{"compound": "indium sulfide (In2S3)", "space_group": "Fddd, No. 70", "system": "(010) slab, d_slab = 5.4 Å", "method": "HISS", "calculated direct band gap [eV]": 3.717, "measured": "bulk In2S3 (β, tetragonal, spinel type, I41/amd): smallest direct gap = 2.03 eV"}
{"compound": "hafnium diselenide (HfSe2)", "space_group": "R-3m, No. 166", "method": "HSE12", "calculated direct band gap [eV]": 2.493, "measured": "HfSe2 (1T, P-3m1): smallest direct gap = 2.02 eV (reflectivity)"}